Computed values

roquesite (CuInS$_{2}$) / WC / formation energy: -0.50 eV/atom; vs experimental value: formation enthalpy -221.7 kJ/mol, or -0.5744 eV/atom
MnFeB$_{2}$ in Pmn2$_{1}$, (100) slab, 4.4 Å thin film / MACE-MPA-0 (machine-learned potential) / surface energy: 2.84 J/m2